First-principles data

Q: What does PBEsol give for Ga3Ni2 in P-3m1?
A: The phonon-limited resistivity at 300 K is 7.1 μΩ cm.

Q: What does r2SCAN give for face-centered cubic iridium?
A: The phonon-limited resistivity at 300 K is 4.7 μΩ cm.
When it is measured, the resistivity is 4.71 μΩ cm (wrought metal).

Q: What does PBEsol give for Ti2AlC MAX phase in P63/mmc?
A: The phonon-limited resistivity at 300 K is 11.3 μΩ cm.
Experiment gives it a resistivity of 36 μΩ cm (295 K).

Task: estimate the PBEsol result for AlCNb2 MAX phase (uniaxially strained by +3.6% along [0001]).
Answer: phonon-limited resistivity at 300 K 16.1 μΩ cm
Experimentally, unstrained AlCNb2 (P63/mmc) has a resistivity of 39 μΩ cm (295 K).

Q: What does r2SCAN give for fcc copper?
A: The phonon-limited resistivity at 300 K is 1.7 μΩ cm.
In the lab, Cu (Fm-3m) shows a resistivity of 1.7 μΩ cm (fcc, 293 K).

Task: estimate the PBEsol result for WC-type niobium mononitride in P-6m2 (uniaxially strained by -2% along [11-20]) (remark: doubtful).
Answer: phonon-limited resistivity at 300 K 27.2 μΩ cm
As measured, unstrained NbN (phase not stated) has a resistivity of 78 μΩ cm.

Q: What does r2SCAN give for L10 AgPd in P4/mmm?
A: The phonon-limited resistivity at 300 K is 2.1 μΩ cm.

Q: What does r2SCAN give for B2 YZn in Pm-3m (+1.5% uniaxial strain along [001])?
A: The phonon-limited resistivity at 300 K is 40.7 μΩ cm.
In the lab, unstrained YZn (β' (ordered beta-brass type), Pm-3m) shows a resistivity of 30 μΩ cm (single crystal, 298 K, approximate value).

Q: What does r2SCAN give for C15 LaRh2 in Fd-3m (on the lattice of LaPt2)?
A: The phonon-limited resistivity at 300 K is 34.4 μΩ cm.

Q: What does PBEsol give for trinickel silicide in Pm-3m (uniaxially strained by -2.4% along [110]) (remark: doubtful)?
A: The phonon-limited resistivity at 300 K is 32.9 μΩ cm.
Measurements on unstrained Ni3Si (Pm-3m) find a resistivity of 93 μΩ cm (293 K).

Task: estimate the r2SCAN result for rock-salt zirconium monocarbide.
Answer: phonon-limited resistivity at 300 K 18.1 μΩ cm
In experiments on ZrC (Fm-3m), the resistivity is 63.4 μΩ cm (293 K).

Q: What does PBEsol give for CGeTi2 MAX phase (+3% biaxial strain parallel to (0001))?
A: The phonon-limited resistivity at 300 K is 19.3 μΩ cm.
Measurements on unstrained CGeTi2 (211 MAX phase, P63/mmc) find a resistivity of 30 μΩ cm (300 K).

Task: estimate the PBEsol result for B1 niobium(IV) carbide (under 7.5 GPa pressure).
Answer: phonon-limited resistivity at 300 K 15.8 μΩ cm
Experimentally, NbC (cubic (A1), Fm-3m) at ambient pressure has a resistivity of 35 μΩ cm.

Q: What does r2SCAN give for Au in Fm-3m (+3% biaxial strain in the (110) plane)?
A: The phonon-limited resistivity at 300 K is 3.6 μΩ cm.
In the lab, unstrained Au (fcc, Fm-3m) shows a resistivity of 2.35 μΩ cm (293 K).

Task: estimate the PBEsol result for Li3Ga2 in R-3m.
Answer: phonon-limited resistivity at 300 K 11.6 μΩ cm

Task: estimate the PBEsol result for C2Hf2NTa in P3m1.
Answer: phonon-limited resistivity at 300 K 28.9 μΩ cm

Task: estimate the r2SCAN result for C2TiW in P-6m2 (constrained to the WMoC2 lattice).
Answer: phonon-limited resistivity at 300 K 76.5 μΩ cm

Task: estimate the r2SCAN result for ordered AlSb0.5P0.5 in R-3m.
Answer: phonon-limited resistivity at 300 K 20.3 μΩ cm

Q: What does r2SCAN give for NiAs-type nickel monotelluride?
A: The phonon-limited resistivity at 300 K is 19.4 μΩ cm.

Task: estimate the PBEsol result for CoO2Pt delafossite (+3% biaxial strain parallel to (0001)).
Answer: phonon-limited resistivity at 300 K 4.4 μΩ cm
Experimentally, unstrained CoO2Pt (delafossite, R-3m) has a resistivity of 2.1 μΩ cm (single crystal, in the basal plane, 295 K, four-probe a.c. transport).

Q: What does PBEsol give for WC-type tantalum monoarsenide (remark: doubtful)?
A: The phonon-limited resistivity at 300 K is 21.2 μΩ cm.
In experiments on TaAs (I41md), the resistivity is 35 μΩ cm (single crystal, 300 K).

Task: estimate the r2SCAN result for B2 ScAg in Pm-3m (+3% uniaxial strain along [001], other dimensions held).
Answer: phonon-limited resistivity at 300 K 20.8 μΩ cm

Task: estimate the PBEsol result for AlCu in P63/mmc.
Answer: phonon-limited resistivity at 300 K 9.0 μΩ cm
Measurements on AlCu (body-centered orthorhombic) find a resistivity of 11.4 μΩ cm.

Task: estimate the r2SCAN result for Au2Ba in P6/mmm.
Answer: phonon-limited resistivity at 300 K 18.6 μΩ cm

Q: What does r2SCAN give for AlCo2Ta in P4/mmm?
A: The phonon-limited resistivity at 300 K is 17.1 μΩ cm.

Task: estimate the PBEsol result for AlB2-type hafnium diboride (under 2.5 GPa pressure).
Answer: phonon-limited resistivity at 300 K 4.5 μΩ cm
As measured, HfB2 (P6/mmm) at ambient pressure has a resistivity of 8.8 μΩ cm (293 K).

Q: What does r2SCAN give for CaF2-type AuGa2 (constrained to the AuAl2 lattice)?
A: The phonon-limited resistivity at 300 K is 9.0 μΩ cm.
Experimentally, unstrained AuGa2 (Fm-3m) has a resistivity of 13 μΩ cm (295 K, quoted from Jan et al.).

Task: estimate the PBEsol result for Na in Im-3m.
Answer: phonon-limited resistivity at 300 K 3.6 μΩ cm
Experiment gives Na (Im-3m) a resistivity of 4.7 μΩ cm (bcc, 293 K).

Task: estimate the PBEsol result for ordered W0.25Mo0.75N in P-6m2.
Answer: phonon-limited resistivity at 300 K 15.4 μΩ cm

Task: estimate the PBEsol result for fluorite-type platinum dialuminide.
Answer: phonon-limited resistivity at 300 K 6.8 μΩ cm

Task: estimate the r2SCAN result for C15 HfZn2 in Fd-3m.
Answer: phonon-limited resistivity at 300 K 55.7 μΩ cm

Task: estimate the PBEsol result for L12 Cu3Pt (under 3 GPa pressure) (remark: doubtful).
Answer: phonon-limited resistivity at 300 K 3.3 μΩ cm
In experiments on Cu3Pt (Pm-3m) at ambient pressure, the resistivity is 2.7 μΩ cm (298 K, ordered, phonon part only).